compound	symmetry	system	method	remark	volume [Å³/atom]	experimental value
Ag2AuIn	P4/mmm, #123	-	PET-OMat-S (machine-learned potential)	-	19.3	-
ordered HgSe0.4Te0.6	R3m, #160	uniaxial strain ∥ [1-100]: -0.75%	SevenNet-l3i5 (machine-learned potential)	-	34.4	-
Ta2O5 (tantalum pentoxide)	C2/m, #12	(100) in-plane biaxial strain of -2%	AM05	-	17.5	unstrained Ta2O5 (Pmmm): volume = 12.73 Å³/atom (diffraction)
CrIr	P4/mmm	-	r2SCAN meta-GGA	-	12.9	-
Y2SbTe	C2/m	-	MACE-MPA-0 (machine-learned potential)	-	29.6	-
InAl3SbAs3	P3m1	-	DFT (PBEsol)	-	25.7	-
Ag2LiRhH6	Fm-3m	-	r2SCAN meta-GGA	-	8.7	-
CaCu2S4Si	I-42m, #121	uniaxial strain ∥ [100]: +1.6%	optPBE-vdW	-	20.2	-
Br2S2Zr	C2/m, #12	(001) in-plane biaxial strain of -1%	DFT-LDA	-	24.1	-
NSeTiZr	P-6m2, #187	-	MACE-MPA-0 (machine-learned potential)	-	14.7	-
inverse perovskite InNSc3	-	uniaxial strain ∥ [110]: -1.2%	HSE06 hybrid DFT	-	17.5	unstrained InNSc3 (Pm-3m): volume = 17.60 Å³/atom (diffraction)
Sr2NbO4	I4/mmm	at 5 GPa	r2SCAN meta-GGA	-	14.1	-
GeI6TlY	P312, #149	-	PET-OMat-S (machine-learned potential)	-	45.5	-
In3Sc2Se6Y	C2/m, #12	-	HSE06 hybrid DFT	-	26.6	-
In3GaP3Sb	R3m	+3% uniaxial strain along [1-100]	DFT (PBEsol)	-	26.5	-
WSnO4	Pnna	+0.75% biaxial strain in the (100) plane	PET-OMAD-S (machine-learned potential)	-	13.7	unstrained WSnO4 (Pnna): volume = 13.65 Å³/atom (diffraction)
Ba3BN3	P4/mmm	-	DFT (PBEsol)	-	20.4	-
β-AuTi3	Pm-3n, #223	-	WC	-	16.1	volume = 16.54 Å³/atom (diffraction)
CrNb5	Cmmm, #65	under 20 GPa pressure	DFT (PBEsol)	-	15.1	-
rhombohedral bismuth telluride	R-3m, #166	uniaxial strain ∥ [11-20]: +3%	SevenNet-l3i5+D3(BJ) (machine-learned potential)	-	33.8	unstrained Bi2Te3 (R-3m): volume = 33.87 Å³/atom (diffraction)
L21 Co2ScSn	-	under 15 GPa pressure	PET-OMat-S (machine-learned potential)	-	13.7	Co2ScSn (Fm-3m) at ambient pressure: volume = 14.81 Å³/atom (diffraction)
2H-MoTe2	P63/mmc	-	DFT-LDA	-	24.1	volume = 24.96 Å³/atom (diffraction)
Al3Co2Ta	P4/mmm, #123	-	MACE-MPA-0 (machine-learned potential)	-	13.2	-
rhombohedral lanthanum aluminate	-	(10-10) in-plane biaxial strain of +1.6%	PET-MAD-S 1.6 (machine-learned potential)	-	11.1	unstrained LaAlO3 (R-3c): volume = 11.05 Å³/atom (diffraction)
MgFe2O3	C2/m	at 1.5 GPa	HSE06 hybrid DFT	not the ground state; doubtful	9.7	-
AuV	P4/nmm, #129	-	N12	doubtful	15.3	-
ordered Mg0.75Zn0.25O	P4/mmm, #123	uniaxial strain ∥ [100]: -4.5%	DFT-LDA	-	8.9	-
CdGa4P4Se	R3m, #160	uniaxial strain ∥ [0001]: +1%	r2SCAN meta-GGA	-	21.8	-
InPt2Zn	Pmm2, #25	(010) in-plane biaxial strain of +0.5%	DFT (PBEsol)	-	15.9	-
Rb2Sc2F4BrCl3	I4mm	-	r2SCAN meta-GGA	-	23.8	-
Lu (lutetium)	P63/mmc, #194	-	rev-vdW-DF2	-	27.6	volume = 29.69 Å³/atom (diffraction)
Cu2GeS2Se2Zn	Fmm2, #42	-	DFT-LDA	-	19.2	-